monoclinic ZnSb2O6 (No. 12), at 20 GPa / HSE06 hybrid DFT / computed band gap: 2.72 eV; vs lab value: ZnSb2O6 (P42/mnm) at ambient pressure: band gap = 3.31 eV (single crystal, 295 K, UV-vis absorption edge)
CCl3F3Ge (C2/m), +3% uniaxial strain along [100], other dimensions held / DFT-LDA / computed band gap: 4.63 eV
SrMnWO6 (P312) / HSE06 hybrid DFT / computed band gap: 3.75 eV
Li4TeO5 (I4/m) / HISS / computed band gap: 5.50 eV
monoclinic Tl2S5 (No. 12) / HSE06 hybrid DFT / computed band gap: 0.85 eV; vs lab value: Tl2S5 (phase not stated): band gap = 1.5 eV
Pb2CdH6 (I4/mmm) / WC / computed band gap: 0.00 eV
monoclinic Cs4IrS4 (No. 12), -1.5% uniaxial strain along [100] / r2SCAN meta-GGA (remark: not the ground state) / computed band gap: 0.30 eV
Nb2SeS (Cm) / GFN1-xTB (tight binding) / computed band gap: 0.00 eV
rhombohedral Pb3Ge12Si (No. 160) / SCAN / computed band gap: 0.00 eV
tetragonal BaSrFe2O6 (No. 123) / DFT (PBEsol) / computed band gap: 0.00 eV
rhombohedral Sc4Ru2NiGa (No. 166) / DFT (PBEsol) / computed band gap: 0.00 eV
rhombohedral Fe3RhSi4 (No. 146) / HSE06 hybrid DFT / computed band gap: 0.00 eV